Computed values

Task: estimate the HSE06@PBE result for gallium phosphate (GaPO4) (space group No. 82).
Answer: calculated Eg 6.55 eV
When GaPO4 (P3121) is measured, the band gap is 7.1 eV.